Calculated properties

In (indium) (P6₃/m, No. 176) was studied in DFT-PBEsol, where its lattice parameter along the a axis equals 8.852 Å, its c lattice constant equals 4.830 Å, its density equals 6.980 g/cm^3, its average distance from each atom to its closest neighbor equals 3.112 Å and its shortest interatomic distance d_min equals 3.037 Å. In the lab, In (A6, I4/mmm) shows a density of 7.31 g/cm³ (298 K).
Al11 Hf5 (P4mm, No. 99) was studied in DFT-r2SCAN, where its lattice parameter along the a axis equals 4.043 Å and its c lattice constant equals 16.95 Å.
B2 Ba1 Be2 F2 O6 Zn1 (P3̄, No. 147) was studied in DFT-HSE06, where its lattice parameter along the a axis equals 4.592 Å and its c lattice constant equals 7.794 Å. Measurements on it find a = 4.6, c = 7.704 Å (293 K, X-ray diffraction).
Within rev-vdW-DF2, Ag2 Cl6 Te1 (R3̄, No. 148) is found to have a lattice parameter along the a axis of 6.808 Å, a c lattice constant of 17.09 Å, a density of 4.037 g/cm^3, an average distance from each atom to its closest neighbor of 2.606 Å and an average interlayer spacing of 5.698 Å.
Within DFT-r2SCAN, Ba2 Cu1 F1 O2 (R3̄m, No. 166) is found to have a lattice parameter along the a axis of 4.224 Å and a c lattice constant of 25.06 Å.
Within DFT-r2SCAN, Pb substituting for Ge (next to 1 Ge and 4 Rh) in Y2IrRh3Ge4 (C222) (1 in 12) is found to have a lattice parameter along the a axis of 5.847 Å, a unit cell dimension b of 5.845 Å, a c lattice constant of 10.44 Å, a mean distance between the dopant and its 5 nearest neighbours of 2.647 Å and an atomic volume change ΔΩ/Ω0 of 2.350 %.
Within DFT-PBEsol, C2 Pt1 U2 (I4/mmm, No. 139) is found to have a lattice parameter along the a axis of 3.481 Å and a c lattice constant of 12.38 Å.
Within r2SCAN+D3(BJ), a Bi dopant on a Se site (6-fold site) in As₄Se₃ (tetraarsenic triselenide) (R3̄m, No. 166) (site fraction 1/21) is found to have a lattice parameter along the a axis of 3.754 Å, a c lattice constant of 40.43 Å, a mean distance between the dopant and its 6 nearest neighbours of 2.856 Å and an atomic volume change ΔΩ/Ω0 of 2.615 %.
Ca4 N1 Pd2 (I4/mmm, No. 139) was studied in DFT-PBEsol, where its lattice parameter along the a axis equals 4.673 Å, its c lattice constant equals 14.57 Å, its density equals 4.043 g/cm^3, its average distance from each atom to its closest neighbor equals 2.516 Å and its shortest interatomic distance d_min equals 2.336 Å.
In1 Sc1 Zr4 (C2/m, No. 12) was studied in DFT-r2SCAN, where its lattice parameter along the a axis equals 4.452 Å, its unit cell dimension b equals 14.46 Å and its c lattice constant equals 4.293 Å.
Within DFT-r2SCAN, P2 Sc3 (Pnma, No. 62) is found to have a lattice parameter along the a axis of 6.944 Å, a unit cell dimension b of 3.774 Å and a c lattice constant of 14.43 Å.
Within DFT-r2SCAN, Al5 As5 Ga1 Sb1 (Pmm2, No. 25) is found to have a lattice parameter along the a axis of 4.073 Å, a unit cell dimension b of 4.073 Å, a c lattice constant of 17.24 Å, a density of 4.069 g/cm^3, an average distance from each atom to its closest neighbor of 2.481 Å and a mean separation ⟨d⟩ between gallium and its 4 closest neighbors of 2.536 Å.
Within DFT-r2SCAN, P substituting for S in CdHg2ZnS4 (I-42m) (1 in 16) is found to have a lattice parameter along the a axis of 5.747 Å, a c lattice constant of 11.64 Å, a mean distance between the dopant and its 4 nearest neighbours of 2.432 Å and an atomic volume change ΔΩ/Ω0 of -0.131 %.
Ba1 Pb4 Se5 (Immm, No. 71) was studied in DFT-HSE06, where its lattice parameter along the a axis equals 4.423 Å, its unit cell dimension b equals 6.273 Å, its c lattice constant equals 22.20 Å, its density equals 7.337 g/cm^3, its average distance from each atom to its closest neighbor equals 3.077 Å and its shortest interatomic distance d_min equals 3.056 Å.
Ga1 Ru1 U1 (P31m, No. 157) was studied in DFT-PBEsol, where its lattice parameter along the a axis equals 6.685 Å and its c lattice constant equals 4.063 Å.
Within DFT-r2SCAN, a Ru dopant on a Sc site in scheelite scandium vanadate (site fraction 1/10) is found to have a lattice parameter along the a axis of 4.839 Å, a c lattice constant of 10.70 Å, a mean distance between the dopant and its 8 nearest neighbours of 2.255 Å and an atomic volume change ΔΩ/Ω0 of 0.161 %.